First-principles data

MS1 predicts that ZrIr$_2$Ga (I4/mmm) has a computed band gap of 0.00 eV.

PBE0 predicts that Pb$_2$Hg$_2$ZnS$_5$ (I$\bar{4}$m2) has a computed band gap of 2.05 eV.

HSE gives Cd2Mg2S3Se (Pmm2) a computed band gap of 2.75 eV.

r²SCAN gives Pb4SiGe3 (R3m) a computed band gap of 0.00 eV.

revTPSS predicts that gamma′-Ni$_3$Al (+1% strain applied along the [001] axis) has a computed band gap of 0.00 eV. Experiment gives unstrained Ni3Al (Cu3Au type, Pm-3m) a band gap of 0 eV (a metal, no gap).

revM06 predicts that SrLaPSe (R3m) (+1.6% biaxial strain parallel to (0001), zero out-of-plane strain) has a computed band gap of 3.02 eV.

HSE predicts that AgCuIn2SeSTe2 (P1) has a computed band gap of 0.91 eV.

GGA-PBEsol gives open-framework Si (Si24) (Cmcm) (biaxially strained by +0.5% in the (010) plane) a computed band gap of 0.39 eV. When unstrained Si (Cmcm) is measured, the band gap is 1.29 eV (powder, optical absorption edge).

HISS gives MgAu$_2$AgAl$_2$ (P$\bar{3}$m1) a computed band gap of 0.00 eV.

LDA gives zircon-type LuPO$_4$ (I4$_1$/amd) a computed band gap of 6.13 eV. In the lab, LuPO4 (I41/amd) shows an optical gap of 8.6 eV (host exciton creation energy).

mTASK predicts that ordered Ba$_{0.5}$Ca$_{0.5}$Mg$_2$SbBi (Cm) has a computed band gap of 2.03 eV.

r²SCAN gives AuAlI$_4$ (I$\bar{4}$) a computed band gap of 2.80 eV.

GLLB-SC predicts that WOCl4 (I4) (-0.5% biaxial strain in the (001) plane) has a computed band gap of 3.22 eV.

GGA-PBEsol gives SrZnGaGe$_2$ (I$\bar{4}$m2) (constrained to the SrMgGaGe$_2$ lattice) a computed band gap of 0.00 eV.

SCAN gives Li$_2$SiF$_6$ (P$\bar{3}$1m) (constrained to the Li$_2$TiF$_6$ lattice) a computed band gap of 8.92 eV.

B3LYP predicts that Zn$_2$FeH$_6$ (Fm$\bar{3}$m) has a computed band gap of 4.37 eV.

AM05 predicts that BeAl2SiAs4 (I-42m) has a computed band gap of 1.13 eV.

AM05 predicts that RbKAlF$_5$ (Pmmm) (+1.5% [010]/[100] shear strain) has a computed band gap of 6.61 eV.

MS1 predicts that BeCdSn$_2$SbAs$_3$ (Cm) has a computed band gap of 0.00 eV.

r²SCAN predicts that La$_4$NiPt$_3$Bi$_4$ (P$\bar{4}$3m) has a computed band gap of 0.00 eV.

PBEsol+DMFT gives ordered Hf$_{0.25}$Zr$_{0.5}$Ti$_{0.25}$N (Cmmm) a computed band gap of 0.00 eV.

HSE predicts that Ti$_2$TaMo$_3$ (Pm) has a computed band gap of 0.00 eV.

HSE predicts that Mo$_6$RuAlC$_4$ (P$\bar{6}$m2) has a computed band gap of 0.00 eV.

GGA-PBEsol gives AgIn2 (Fm-3m) (on the lattice of CuIn2) a computed band gap of 0.00 eV. In the lab, unstrained AgIn2 (C16, I4/mcm) shows a band gap of 0 eV (a metal, no gap).

HSE predicts that RuAgZn$_2$ (P4/mmm) (constrained to the RuCuZn$_2$ lattice) has a computed band gap of 0.00 eV.

DD-RSH-CAM predicts that LuGaTe$_3$ (Cmc2$_1$) has a computed band gap of 1.33 eV.

HSE predicts that TiIr (Cmcm) has a computed band gap of 0.00 eV. As measured, TiIr (phase not stated) has a band gap of 0 eV (a metal, no gap).

HSE06+D3(BJ) predicts that ordered GaTe$_{0.25}$S$_{0.75}$ (P3m1) (biaxially strained by -2.25% in the (0001) plane) has a computed band gap of 0.49 eV.

GGA-PBEsol predicts that brownmillerite-type Sr$_2$In$_2$O$_5$ (-1% strain applied along the [001] axis) has a computed band gap of 0.96 eV.

LDA gives Zr2S (Cmcm) a computed band gap of 0.00 eV.

LDA predicts that Mn$_2$Ge (P6$_3$/mmc) (biaxially strained by -0.5% in the (0001) plane) has a computed band gap of 0.00 eV.

HSE predicts that ZnY$_4$Se$_7$ (Cm) has a computed band gap of 1.39 eV.